Compound, Symmetry, Functional, Mean atomic volume [Å3/atom], experiment
monoclinic C6H8N2O2, P21/c, r2SCAN+D3(BJ), 8.4, "volume = 8.64 Å³/atom (173 K, diffraction)"